| Formula | Space group | Case | experiment | Method | Remark | Result |
|---|---|---|---|---|---|---|
| Cd3SbBr2Cl | Pm | - | - | DFT-r2SCAN | - | lowest optical phonon at the zone centre (negative if imaginary) 26.29 cm⁻¹ |
| Sc2HfO4 | Cmmm | - | - | SevenNet-0 (machine-learned potential) | - | shear modulus (Hill average) 48.41 GPa; Young's modulus (Hill average) 126.5 GPa; Poisson's ratio (Hill average) 0.306; longitudinal speed of sound in a polycrystal 5.268 km/s; transverse speed of sound in a polycrystal 2.785 km/s; elastic Debye temperature 398.0 K |
| LaIrCuZn | R3m | fixed SrIrCuZn cell | - | PBEsol+SOC | - | density of states within about 0.2 eV of the Fermi level 0.539 states/eV per atom |
| Rh3PtGa2 | P2/m | +3% biaxial strain in the (001) plane, other dimensions held | - | DFT-r2SCAN | - | mean distance to the nearest neighbour 2.594 Å; shortest distance from Pt to its first shell of neighbours 2.661 Å; longest distance from Pt to its first shell of neighbours 2.937 Å |
| rock-salt AgCl | Fm3̄m | - | band gap 3.0 eV | RS-DDH | - | calculated band gap 2.9 eV |
| Cu₃O | P3̄1m | P = 6 GPa | - | DFT-r2SCAN | - | density of states within about 0.2 eV of the Fermi level 0.203 states/eV per atom |
| MoAlGe | P3212 | on the lattice of MoSiGe | - | DFT-HSE06 | - | calculated band gap 0.0 eV |
| bcc Ba | - | (001) biaxial strain, ε = +3% | - | DFT (LDA) | - | density of states within about 0.2 eV of the Fermi level 1.253 states/eV per atom; mean Fermi velocity 3.960 10⁵ m/s; energy relative to the unstrained cell 4.053 meV/atom; mean in-plane stress, positive in tension 0.383 GPa |
| In₄AsPBi₂ | I4̄ | (001) biaxial strain, ε = -0.75% | - | DFT-PBEsol | without LO-TO splitting | highest zone-center phonon 296 cm⁻¹ |
| BaLa₂SnO₆ | R3 | - | - | r2SCAN+rVV10 | - | formation energy -3.0 eV per atom |
| TiMoS3Se | P3m1 | +2.25% uniaxial strain along [11-20], other dimensions held | - | DFT (LDA) | - | calculated band gap 0.0 eV |
| RbKNb2O6 | I4mm | - | - | DFT (LDA) | doubtful: it includes the strain energy of another functional's geometry | formation energy -2.8 eV per atom |